First-principles data

formula	space group	case	measured	method	remark	result
L10-ordered GaMn	-	(110)-oriented surface, 7.5 Å film	-	DFT (LDA)	-	average nearest-neighbor distance 2.526 Å; extent of the slab's atomic coordinates along the surface normal 5.862 Å; shortest interatomic distance 2.490 Å
AlGaO3	R32	Va_Al[0] defect, 40-atom cell, from the pure elements	-	DFT-PBE	-	E_form 11.63 eV
C15 CaNi2	Fd-3m	Mn_Ni defect, 25% Mn	-	DFT-PBEsol	-	DOS within ~0.4 eV of EF 0.653 states/eV per atom; DOS spin polarization near EF -13.32 %; total spin moment per cell 3.951 μB; maximum site-projected spin moment 3.278 μB
AlCu3In2O6	C2/m	(100)-oriented surface, 7.0 Å film	-	DFT-PBEsol	-	ionization potential 5.65 eV
rock-salt HfN	-	-	-	DFT-PBE	-	DOS within ~0.4 eV of EF 0.290 states/eV per atom
Ca3Ga8	Immm	-	-	DFT-PBEsol	-	DOS within ~0.4 eV of EF 0.351 states/eV per atom
As2Te3	C2/m	neutral As-on-Te antisite (site 3 of 3), 30-atom cell	-	PBE+D3(BJ)	doubtful	computed highest occupied to lowest unoccupied eigenvalue gap 0.000 eV
MgCdZn2O4	P3m1	-	-	DFT-PBE	doubtful	static dielectric constant ε0 10.4
Ti8C5	R-3m	neutral Ti vacancy (3-fold site), 26-atom cell, C-rich	-	PET-OMat-S (machine-learned potential)	-	E_form 2.74 eV
Ga2SeTe	R3m	nanosheet, 1 layer	-	DFT-r2SCAN	doubtful: it includes the strain energy of another functional's geometry	E_f -0.53 eV per atom
RuCuAl2	Cmme	-	-	DFT (LDA)	-	DOS within ~0.2 eV of EF 0.491 states/eV per atom
Pd	Fm-3m	(111) surface, 6.8 Å film	work function = 5.44 eV ((111) face)	DFT-r2SCAN	-	vacuum work function 5.26 eV
Mg3P2	P-3m1	(11-20)-oriented surface, 10.3 Å film	-	DFT-PBEsol	-	surface energy per unit area 0.96 J/m^2
CuO2Sn	P4mm	nanosheet, 2 layers	-	PBE+D3(BJ)	-	vacuum work function 5.12 eV
PdSi2Ti	P21/m	(010)-oriented surface, 3.5 Å film	-	DFT-PBE	-	average nearest-neighbor distance 2.459 Å; extent of the slab's atomic coordinates along the surface normal 2.189 Å; shortest interatomic distance 2.325 Å
SiO2	C2221	(110) surface, 13.0 Å film	SiO2 (amorphous): ionisation energy = 9.4 eV	DFT-r2SCAN	-	ionization potential 6.60 eV